DFT results

We ran r²SCAN on trigonal Zn3Mg3Se5Te [P3m1] and found that its calculated smallest direct gap is 1.321 eV.

When trigonal CdNa2STe [P3m1] (under +2.25% shear between [1-100] and [0001]) is calculated with HSE06, the calculated smallest direct gap is 2.171 eV, the energy relative to the unstrained cell is 0.545 meV/atom and the shear stress is 0.294 GPa.

When rhombohedral CdPb3S2Se2 [R3m] (uniaxial [11-20] strain of -3%) is calculated with HSE06, the calculated smallest direct gap is 1.255 eV, the energy relative to the unstrained cell is 0.813 meV/atom and the uniaxial stress, positive in tension is -1.090 GPa.

We ran DD-RSH-CAM on Cs2PbBr4 [C2/m] (-2% biaxial strain in the (010) plane) and found that its calculated smallest direct gap is 5.035 eV.

When In2Al2As3P [Pmm2] is calculated with PBEsol, the calculated smallest direct gap is 0.836 eV.

We ran HSE06 on BaIn2TeSe3 [C2] (-2% biaxial strain in the (100) plane) and found that its calculated smallest direct gap is 2.582 eV.

When rocksalt SrTe is calculated with HSE06, the calculated smallest direct gap is 3.295 eV. When it is measured, the smallest direct gap is 3.6 eV (optical spectroscopy).

We ran HSEsol+SOC on LiThNSe [R-3m] and found that its calculated smallest direct gap is 2.784 eV.

When PbZrP2O8 [P-3m1] is calculated with HSE06, the calculated smallest direct gap is 5.832 eV.

When trigonal Al2Zn2Se3Te2 [P-3m1] is calculated with DD-r²SCANH, the calculated smallest direct gap is 1.810 eV.

We ran M06-SX on tetragonal HfO2 [P42/nmc] (P = 2.5 GPa) and found that its calculated smallest direct gap is 6.904 eV. When HfO2 (monoclinic, P21/c) at ambient pressure is measured, the smallest direct gap is 5.61 eV (powder, 300 K, diffuse reflectance).

We ran HSE06 on InGaAl4P6 [P3m1] (-2% biaxial strain in the (0001) plane) and found that its calculated smallest direct gap is 2.523 eV.